DFT results

Q: What does PBE give for rhombohedral TiKO₂ in R3̄m?
A: The theoretical band gap is 0.00 eV.

Q: What does HSE06 give for monoclinic AlHF₂ in Cc?
A: The theoretical band gap is 6.93 eV.

Q: What does r2SCAN give for hexagonal Ir₂AcP in P6₂22?
A: The theoretical band gap is 0.00 eV.

Task: estimate the r2SCAN result for monoclinic PaYSr₂O₆ in P2₁/c.
Answer: theoretical band gap 3.87 eV

Task: estimate the HSE06 result for tetragonal BaCN₂ in I4/mcm.
Answer: theoretical band gap 3.83 eV

Task: estimate the r2SCAN result for hexagonal LaF₃ in P6₃/mmc.
Answer: theoretical band gap 6.76 eV
In the lab, LaF3 (P-3c1) shows a band gap of 10.0 eV (approximate).

Q: What does HSE06 give for trigonal Hf₂KN₃ in P3̄m1?
A: The theoretical band gap is 2.76 eV.

Q: What does HSE06 give for BeO in P42/mnm?
A: The theoretical band gap is 9.18 eV.
Experimentally, BeO (wurtzite, P63mc) has a band gap of 10.6 eV.

Task: estimate the DD-r²SCANH with spin-orbit coupling result for rosiaite (PbSb₂O₆).
Answer: theoretical band gap 4.20 eV
In experiments on PbSb2O6 (P-31m), the optical gap is 3.54 eV (taking the edge as indirect, at an unstated temperature, by diffuse reflectance, on a powder).

Task: estimate the r²SCAN+rVV10 result for monoclinic AsPSe₃ in P2₁/c.
Answer: theoretical band gap 1.61 eV

Q: What does r2SCAN give for cubic BeLi₂Cl₄ in Fd3̄m?
A: The theoretical band gap is 6.41 eV.

Task: estimate the r2SCAN result for monoclinic CuBi₂TlS₄ in P2/m.
Answer: theoretical band gap 0.60 eV